formula, space group, system, method, remark, theoretical Eg [eV], expt.
zirconium titanium silicide (ZrTiSi4), Amm2, +2.4% (001) biaxial strain, PW91, -, 0.00, -
WReS3Te, P3m1, -, rev-vdW-DF2, -, 0.00, -
beta-tin-type InSb, I-4m2, +0.8% biaxial strain in the (001) plane, PBE+D3(BJ), -, 0.00, "unstrained InSb (zincblende, F-43m): band gap = 0.18 eV (298 K)"
FeAsS, P21/c, -, hybrid DFT (HSE06), "doubtful: the k-points may have missed a band edge, or a crossing of bands", 1.53, band gap = 0.78 eV
rhombohedral antimony, -, "+2.4% equibiaxial strain in (0001), other strain components zero", PBE+D3, -, 0.00, unstrained Sb (amorphous): band gap = 0.1 eV
Mg2Cd3S4Se, Imm2, -, HSE06@PBE, -, 1.29, -
zinc telluride, P6_3mc, at 4 gigapascals, HSE06@PBE, -, 2.62, ZnTe (F-43m) at ambient pressure: band gap = 2.39 eV (2 K)
titanium molybdenum rhenium sulfide (TiMo2ReS8), P-6m2, applied [11-20]–[1-100] shear of +1.5%, optB88-vdW, -, 0.00, -
hexagonal lanthanum oxide, -, -2% (0001) biaxial strain, GW (G0W0 from PBE), "doubtful: the step to a band edge, which was taken from another method's bands, may not hold here", 5.33, unstrained La2O3 (P-3m1): band gap = 5.7 eV
magnesium zinc oxide (MgZn5O6), P3m1, -, DFT (LDA), -, 0.92, -
CuPt-ordered In2PAs, -, -, HSE03, -, 0.68, -
Mn2Ni intermetallic, I4/mmm, -, DFT (PBE), not the ground state, 0.00, -
MgYAuPb, F-43m, -, HSE03, -, 0.00, -
Hg3Zn3S5Se, P3m1, -, DFT (PBEsol), -, 0.29, -
scandium aluminum nitride (ScAlN2), C2/m, uniaxial strain ∥ [001]: -2%, hybrid DFT (HSE06), -, 1.78, -
ZrSnN2Cl2, -, "sheet, in-plane εxx = εyy = -2%", DFT (PBEsol), -, 1.36, -
FeNbAs2Cl2, P-6m2, -, DFT (PBE), -, 0.00, -
Cd2MgS2Se, Imm2, -, GLLB-SC, -, 2.72, -
magnesium bismuth oxide (MgBi2O5), Cmcm, at 6 gigapascals, DFT (PBEsol), -, 0.00, -
Mo2Cr2CN3, P-3m1, -, DFT (PBE), -, 0.00, -
SnSi7C8, R3m, -, GFN1-xTB (tight binding), -, 1.69, -
strontium copper tungstate, Fm-3m, -, AM05, -, 0.00, -
famatinite-type Cu3AsSe4, -, "uniaxial ε_[001] = +1.5%, ε⊥ = 0", DFT (r2SCAN), -, 0.00, unstrained Cu3AsSe4 (I-42m): band gap = 0.88 eV (298 K)
lead zirconium oxide (Pb3Zr2O7), I4/mmm, using the Ba3Zr2O7 cell parameters, DFT (PBE), -, 1.97, -